DFT results

Ag2CuAl2 (Immm), (010) surface, 7.8 Å film by DFT (PBE) => theoretical energy gap 0.00 eV
trigonal SnSSe (P3m1) by HSE06@PBE => theoretical energy gap 1.22 eV; vs experiment: SnSSe (alloy, P-3m1): band gap 1.59 eV (nanostructure, diffuse reflectance)
CoAl6 (C2/m), (001) surface, 6.3 Å film by r2SCAN meta-GGA => theoretical energy gap 0.00 eV
(11-20)-oriented trigonal ZnCdSe₂ surface (P3m1), 6.2 Å film by HSE06@PBE => theoretical energy gap 2.78 eV; vs experiment: bulk ZnCdSe2 (alloy, F-43m): band gap 2.1 eV (experimental value quoted from Adachi's 2009 compilation)
CdZrS3 (R-3c) by HSE06@PBE => theoretical energy gap 2.16 eV
AgCuS (Cmcm), (100) surface, 7.8 Å film by DFT (PBEsol) => theoretical energy gap 1.44 eV; vs experiment: bulk AgCuS (room-temperature orthorhombic (beta), Cmc21): band gap 1.25 eV (powder, 300 K, diffuse reflectance)
SnO2 (P3121), (0001) surface, 10.4 Å film by DFT (PBE) => theoretical energy gap 1.60 eV; vs experiment: bulk SnO2 (rutile, P42/mnm): band gap 3.59 eV
PbSO3 (P21/m) by HSE06@PBE => theoretical energy gap 4.43 eV
WTa, (100) surface slab, about 10 Å thick, with Ti for the outermost Ta by RPBE => theoretical energy gap 0.00 eV
tetragonal CdP₂ (I4₁22) by DFT (PBE) => theoretical energy gap 0.75 eV; vs experiment: CdP2 (P43212): band gap 2.02 eV (single crystal, 293 K)
Pd2InSb (Pmn21), (100) surface, 3.9 Å film by DFT (PBE) => theoretical energy gap 0.00 eV
InTe, (001) surface slab, about 9 Å thick, with Cd for the outermost In by r2SCAN meta-GGA => theoretical energy gap 0.00 eV